Compound	Symmetry	System	Theory	Remark	Result	measured
O4 Si1 Sn1(010) surface	No. 7	10.7-Å-thick slab	PBEsol	-	ionization potential (IP) 7.97 eV	-
Al4 As2 In1 P3	No. 160	neutral Al-site vacancy (site 1 of 4), 40-site supercell	revTPSS	doubtful: the moment doesn't fit the electron count, so bands are partly filled on this k-mesh	calculated largest spacing between adjacent energy levels near the Fermi level 0.518 eV; calculated HOMO-LUMO energy gap ΔE_HL 0.000 eV	-
SnBiSbTe4	R3m	-	r2SCAN+rVV10	doubtful: it includes the strain energy of another functional's geometry	ΔH_f -0.22 eV/atom	-
Ag5 Hg1 Sn2	No. 6	In incorporated on the Sn sublattice (site 1 of 2), 1 out of 8	r²SCAN	-	DOS near E_F (about ±0.4 eV) 0.245 states/eV per atom	-
zinc-blende indium(III) phosphide(110) surface	-	8.4-Å-thick slab	SevenNet-0+D3(BJ) (machine-learned potential)	-	E_surf 0.74 J m⁻²	surface energy = 0.86 J/m² ((110) face, fracture surface energy)
Hf1 S1 Te1	No. 156	atomically thin sheet, number of layers: 1	PBE	-	E_vac − E_F 4.48 eV	-
In1 Li2 Pd1	No. 216	Pb incorporated on the In sublattice, 1 out of 8	PW91	doubtful	DOS near E_F (about ±0.4 eV) 0.361 states/eV per atom	-
monoclinic indium digermanate(110) surface	-	15.7-Å-thick slab	LDA	-	ionization potential (IP) 7.67 eV	-
CsCl-type MgAu	-	neutral Au on the Mg site, 32-site supercell	revPBE	-	DOS near E_F (about ±0.4 eV) 0.299 states/eV per atom	-
HfVSe4	C2/m	-	rev-vdW-DF2	-	net magnetic moment μ 0.18 μ_B/atom	-
L12 PtNi₃	-	-	LDA	-	net magnetic moment μ 0.56 μ_B/atom	saturation moment per atom = 0.415 μB (Cu3Au type, 0 K, ordered state)
Ge1 O4 Sn1(010) surface	No. 65	6.6-Å-thick slab	PBE	-	E_surf 0.79 J m⁻²	-
Bi1 Sb1 Te3	No. 160	atomically thin sheet, 3 layers thick	GLLB-SC	-	calculated smallest direct gap 0.625 eV	-
rutile titania	-	-	HSE06	-	calculated electronic band gap 3.34 eV	band gap = 3.0 eV (rutile)
Ti2 Zn1	-	thin (001)-oriented layer, ~11 Å thick, outermost Ti replaced by Hf	PBEsol	-	E_vac − E_F 4.32 eV	-
vanadium(IV) oxide(R)	-	(001)-oriented surface, 5.4-Å-thick slab	PBEsol	-	E_vac − E_F 5.05 eV	VO2 (P21/c): work function = 4.81 eV
NbWS2Se2	P3m1	Ta substituting for W, 1 in 4	PBE+D3(BJ)	-	unit-cell edge length a 3.309 Å; lattice parameter c 12.27 Å; mean distance between the dopant and its 6 nearest neighbours 2.516 Å; relative change in mean atomic volume 1.125 %	-
Mn1 Pt1	No. 123	-	PBEsol	-	DOS near E_F (about ±0.4 eV) 0.449 states/eV per atom; spin polarization ratio near the Fermi energy -6.10 %; largest atomic spin magnetic moment 4.147 μB	ordered moment = 4.3 μB (powder, for Mn, 295 K, neutron diffraction)
Mo2 Nb1 S3 Se3	No. 8	atomically thin sheet, 2 layers thick	LDA	doubtful	E_vac − E_F 5.74 eV	-
rhombohedral Sb2Se3	R-3m	sheet, 2 layers	HSE06+D3(BJ)	doubtful: the step to a band edge, which was taken from another method's bands, may not hold here	calculated electronic band gap 0.51 eV	bulk Sb2Se3 (orthorhombic, Pnma): band gap = 1.2 eV (0 K, approximate)
Mo1 Si4 W1(101) surface	No. 123	8.9-Å-thick slab	PBE	doubtful: it includes the strain energy of another functional's geometry	E_surf 2.22 J m⁻²	-
In3Al2P5	I-4m2	(100) surface, 6.1 Å film	PBEsol	-	⟨d_NN⟩ 2.443 Å; slab thickness between the outermost nuclei 4.618 Å; shortest nearest-neighbor distance 2.357 Å	-
As4 Ga1 In3	No. 215	Sn incorporated on the Ga sublattice, 1 out of 4	LDA	doubtful: it includes the strain energy of another functional's geometry	substitution energy 0.95 eV	-
Co1 Pd1 Si4	No. 123	Fe incorporated on the Pd sublattice, 1 out of 4	PBEsol	-	unit-cell edge length a 3.794 Å; lattice parameter c 5.674 Å; mean distance between the dopant and its 8 nearest neighbours 2.336 Å; relative change in mean atomic volume -2.581 %	-
N2 Ta1 Ti1(101̄0) surface	No. 164	5.1-Å-thick slab	PBEsol	-	DOS near E_F (about ±0.2 eV) 0.690 states/eV per atom	-
Cl4 Mg1 Na2	No. 55	-	TPSS	doubtful: it includes the strain energy of another functional's geometry	ΔH_f -1.88 eV/atom	-
hexagonal GST-124(101̄1) surface	No. 166	7.5-Å-thick slab	PBE	-	E_vac − E_F 4.86 eV	-
carbon(111) surface	No. 227	H-terminated 10.3 Å slab	r²SCAN	-	electron affinity (EA) 0.45 eV	-
L21 VCo₂Sn(110) surface	-	6.4-Å-thick slab	RPBE	-	DOS near E_F (about ±0.2 eV) 1.147 states/eV per atom; spin polarization ratio near the Fermi energy 35.56 %; largest atomic spin magnetic moment 0.931 μB	-
Ta2VC3	Immm	(010) surface, 8.7 Å film	PBE	doubtful	DOS near E_F (about ±0.2 eV) 0.356 states/eV per atom	-
Cu3Au-type Pt₃Zn(111) surface	-	6.7-Å-thick slab	MACE-MPA-0 (machine-learned potential)	-	E_surf 1.43 J m⁻²	-
Nb1 S3 Se1 W1	No. 156	neutral S-site vacancy (site 3 of 3), 24-site supercell	PBE+D3(BJ)	-	DOS near E_F (about ±0.4 eV) 0.295 states/eV per atom	-